the magnesium indium tin oxide MgIn<sub>2</sub>SnO<sub>6</sub> [P-3m1] (lattice parameters set to MgGa<sub>2</sub>SnO<sub>6</sub> values) was studied in rev-vdW-DF2, where its theoretical band gap equals 0.68 eV.

ordered ScSbSe<sub>1.5</sub>Te<sub>1.5</sub> [Imm2] was studied in r2SCAN meta-GGA, where its formation energy equals -0.67 eV per atom.

the Ta-Ru-Co compound TaRuCo<sub>2</sub> [P4/mmm] (uniaxially strained by -1.2% along [100]) was studied in DFT (PBEsol), where its volume equals 12.5 Å³ per atom.

Within rigid-ion Morse (force field), BaGe<sub>4</sub>O<sub>9</sub> [P321] (biaxially strained by +0.8% in the (11-20) plane) is found to have a volume of 14.1 Å³ per atom. In experiments on unstrained BaGe4O9 (P3), the volume is 13.17 Å³/atom (diffraction).

Within DFT (PBEsol), La<sub>2</sub>O<sub>2</sub>PdSb<sub>2</sub>Zn [P-4m2] (lattice parameters set to La<sub>2</sub>PdZnAs<sub>2</sub>O<sub>2</sub> values) is found to have a density of states within about 0.2 eV of the Fermi level of 0.400 states/eV per atom.

Within DFT-LDA, HfTaCoSi2 [I-4m2] (remark: doubtful) is found to have a volume of 14.9 Å³ per atom.

Within DFT-LDA, the Pt-Au compound Pt<sub>5</sub>Au [Cmmm] (lattice parameters set to Pt<sub>5</sub>Ni values) is found to have a density of states within about 0.2 eV of the Fermi level of 1.342 states/eV per atom.

Within PET-MAD-S 1.6 (machine-learned potential), the cesium lead hydride CsPbH [P2<sub>1</sub>/m] is found to have a formation energy of -0.26 eV per atom.

Within r2SCAN meta-GGA, BrCl<sub>3</sub>Cs<sub>2</sub>Yb [Cmmm] is found to have a volume of 35.9 Å³ per atom.

Within SevenNet-0 (machine-learned potential), ZrGeO4 [Cmmm] is found to have a lowest optical phonon at the zone centre (negative if imaginary) of 134.7 cm⁻¹.

L12 CrPt<sub>3</sub> [Pm-3m] was studied in r2SCAN meta-GGA, where its density of states within about 0.2 eV of the Fermi level equals 1.247 states/eV per atom, its mean Fermi velocity equals 3.106 10⁵ m/s, its spin polarisation near the Fermi level equals 50.64 %, its shear modulus (Hill average) equals 93.32 GPa, its Young's modulus (Hill average) equals 247.4 GPa and its elastic constant C11 equals 340.1 GPa.

Within HSE12s, the barium iron tantalum oxide Ba<sub>2</sub>FeTaO<sub>6</sub> [P4/mmm] (biaxially strained by +1.6% in the (001) plane) (remark: not the ground state) is found to have a net magnetic moment of 0.50 μB per atom.

AlHO<sub>5</sub>Se [C2/c] was studied in r2SCAN meta-GGA, where its theoretical band gap equals 3.78 eV.

Within r2SCAN meta-GGA, In<sub>3</sub>S<sub>2</sub>Te<sub>2</sub> [C2/m] (lattice parameters set to Y<sub>3</sub>Te<sub>2</sub>S<sub>2</sub> values) is found to have a density of states within about 0.2 eV of the Fermi level of 0.234 states/eV per atom.

the strontium tin oxide Sr<sub>4</sub>Sn<sub>3</sub>O<sub>10</sub> [I4/mmm] was studied in HSE06 hybrid DFT, where its formation energy equals -2.36 eV per atom.

r-Al<sub>2</sub>Ti was studied in HSE06 hybrid DFT, where its theoretical band gap equals 0.00 eV.

Ag<sub>3</sub>S<sub>3</sub>TaTe [R3m] was studied in r2SCAN meta-GGA (remark: without LO-TO splitting), where its highest zone-center phonon frequency equals 400 cm⁻¹.

the La-Cu-Li compound La<sub>3</sub>Cu<sub>2</sub>Li<sub>4</sub> [C2/m] was studied in HSE06 hybrid DFT, where its volume equals 25.1 Å³ per atom.

Within RS-DDH, C<sub>2</sub>H<sub>6</sub>Cl<sub>5</sub>TaTe [Cmc2<sub>1</sub>] (at a pressure of 1 GPa) is found to have a theoretical smallest direct gap of 3.533 eV.

Within r2SCAN+D3(BJ), Ga<sub>3</sub>SSbTe<sub>5</sub> [R3m] is found to have a density of 6.242 g/cm³, a mean distance to the nearest neighbour of 2.762 Å, a lattice constant a of 3.977 Å and a lattice constant c of 58.33 Å.

the potassium niobium selenide KNbSe<sub>2</sub> [P6<sub>3</sub>/mmc] was studied in MS2, where its theoretical smallest direct gap equals 1.104 eV.

the uranium rhenium boride UReB<sub>3</sub> [P6<sub>3</sub>/mmc] (+2.4% strain along [11-20], no Poisson relaxation) was studied in DFT (PBEsol), where its density of states within about 0.2 eV of the Fermi level equals 0.745 states/eV per atom, its energy relative to the unstrained cell equals 11.36 meV/atom and its uniaxial stress, positive in tension equals 13.03 GPa.

Within AM05, the lanthanum platinum silicide LaPt<sub>4</sub>Si [Cmmm] is found to have a density of states within about 0.2 eV of the Fermi level of 0.443 states/eV per atom.

the titanium chromium carbide Ti<sub>3</sub>CrC<sub>4</sub> [R-3m] was studied in r2SCAN meta-GGA, where its theoretical band gap equals 0.00 eV.

Within r2SCAN+D4+SOC, C<sub>2</sub>H<sub>12</sub>Tl<sub>2</sub>N<sub>2</sub> [P2<sub>1</sub>/c] is found to have a theoretical band gap of 3.99 eV.

Within r2SCAN meta-GGA, TiRuPt2Si5 [P3m1] is found to have a volume of 15.9 Å³ per atom.

Within vdW-DF3-opt1, C2H3P [Cmc21] is found to have a theoretical band gap of 2.97 eV.

the lithium bismuth oxide LiBiO<sub>3</sub> [R3c] was studied in DFT (PBEsol), where its lowest optical phonon at the zone centre (negative if imaginary) equals 153.1 cm⁻¹.

W2NiPt [Pmm2] (at 2 GPa) was studied in SOGGA11, where its density of states within about 0.2 eV of the Fermi level equals 0.718 states/eV per atom and its mean Fermi velocity equals 3.577 10⁵ m/s.

Within HSE06 hybrid DFT, tetragonal tungsten bronze K<sub>2</sub>LaNb<sub>5</sub>O<sub>15</sub> [P4/mbm] (biaxially strained by -2.4% in the (001) plane) is found to have a theoretical smallest direct gap of 3.671 eV.

Within DFT (PBEsol), the Ba-Mg-In-Ga compound Ba<sub>3</sub>Mg<sub>3</sub>In<sub>2</sub>Ga [P-62m] is found to have a formation energy of -0.29 eV per atom.

Ca6SiGeO2 [P4/mmm] was studied in DFT-LDA, where its formation energy equals -1.78 eV per atom.